Calculations on ZrTa2Nb3 [P4/mmm] with r2SCAN yield a compression modulus of 155 GPa. With r2SCAN, we obtain for SrTe2O5 [P2_1/c] a compression modulus of 25 GPa. Calculations on AlFeTa6 [Pm-3] with r2SCAN yield a compression modulus of 188 GPa. Calculations on Ga2ZnGeN4 [I-42m] with r2SCAN yield a compression modulus of 192 GPa. With r2SCAN, we obtain for Fe2RhIr6 [P-1] a compression modulus of 302 GPa. With r2SCAN, we obtain for AgMgAs [F-43m] a compression modulus of 67 GPa. As measured, B2O3 (Cmc21) has a bulk modulus of 169 GPa (powder, synchrotron X-ray diffraction in a diamond anvil cell). With r2SCAN, we obtain for alpha-B2O3 [P3121] a compression modulus of 52 GPa. With r2SCAN, we obtain for Zn4Au8Sc [I4/mmm] a compression modulus of 103 GPa. With r2SCAN, we obtain for MnCuOSe [P4/nmm] a compression modulus of 50 GPa. With r2SCAN, we obtain for Pd8P2Te [C2/m] a compression modulus of 143 GPa. With r2SCAN, we obtain for Al2Ni2Si [P-3m1] a compression modulus of 164 GPa. With r2SCAN, we obtain for PbCaBa [Pnma] a compression modulus of 28 GPa.